trigonal In₂BNAs₂ (P3m1)
functional: N12
atomic volume: 19 Å3/atom

cubic Nb₃Rh (Pm3̄n), +2% biaxial strain parallel to (111)
functional: WC
atomic volume: 17 Å3/atom
lab value: unstrained Nb3Rh (Pm-3n): volume = 16.73 Å³/atom (diffraction)

cubic AgPdAl₂ (Fm3̄m)
functional: AM05
atomic volume: 15 Å3/atom

MgCu2SiSeTe3 (Cm), +0.75% biaxial strain in the (001) plane
functional: HISS
atomic volume: 26 Å3/atom

Zr2ZnGa5 (Cmmm)
functional: HISS+SOC
atomic volume: 17 Å3/atom

CaC₂-II
functional: SevenNet-0 (machine-learned potential)
atomic volume: 16 Å3/atom
lab value: CaC2 (P-1): volume = 16.32 Å³/atom (diffraction)

wurtzite InAs, +2% [112̄0] uniaxial strain
functional: vdW-DF3-opt2
atomic volume: 29 Å3/atom
lab value: unstrained InAs (F-43m): volume = 27.79 Å³/atom (diffraction)

tetragonal W₃Rh₂Pt (P4/mmm)
functional: r2SCAN
atomic volume: 15 Å3/atom

orthorhombic Cs₂TeI₃Cl₃ (Fmm2)
functional: PET-MAD-S 1.6 (machine-learned potential)
atomic volume: 40 Å3/atom

tetragonal SrCr₂C₂ (I4/mmm)
functional: HSE06
atomic volume: 15 Å3/atom

tetragonal Co₂AgAl₃ (P4/mmm)
functional: PBEsol
atomic volume: 13 Å3/atom

Al2O3 (P63/mmc)
functional: BLYP
atomic volume: 10 Å3/atom
lab value: Al2O3 (R-3c): volume = 8.53 Å³/atom (diffraction)

tetragonal MgZr₃ (I4/mmm), +1.5% biaxial strain parallel to (001)
functional: PBEsol
atomic volume: 22 Å3/atom

β-Cu₂HgI₄ (I4̄2m), +3% [001] uniaxial strain
functional: MACE-MPA-0+D3(BJ) (machine-learned potential)
atomic volume: 32 Å3/atom
lab value: unstrained Cu2HgI4 (I-42m): volume = 32.45 Å³/atom (diffraction)

hexagonal NbAl (P6̄m2)
functional: SG4
atomic volume: 17 Å3/atom

tetragonal NbSiBi (P4/nmm)
functional: HSE06
atomic volume: 19 Å3/atom

orthorhombic MgCa₃O₄ (Cmmm)
functional: LDA
atomic volume: 12 Å3/atom

rhombohedral In₃AlSbAs₃ (R3m)
functional: LC-ωPBE+SOC
atomic volume: 27 Å3/atom

rhombohedral Al₄PAs₂Sb (R3m)
functional: LDA
atomic volume: 23 Å3/atom

3R-AgInO₂, -2% [112̄0] uniaxial strain
functional: PBEsol
atomic volume: 14 Å3/atom
lab value: unstrained AgInO2 (R-3m): volume = 14.63 Å³/atom (diffraction)

cubic TiW₃ (Fm3̄m)
functional: r²SCAN-L
atomic volume: 16 Å3/atom

hexagonal MgCd₃B₈ (P6/mmm)
functional: MACE-MPA-0 (machine-learned potential)
atomic volume: 11 Å3/atom

tetragonal RbLiMgCl₄ (I4mm)
functional: PET-OMat-S (machine-learned potential)
atomic volume: 29 Å3/atom

rock-salt ScSe (Fm-3m)
functional: LAK
atomic volume: 21 Å3/atom
lab value: volume = 20.09 Å³/atom (diffraction)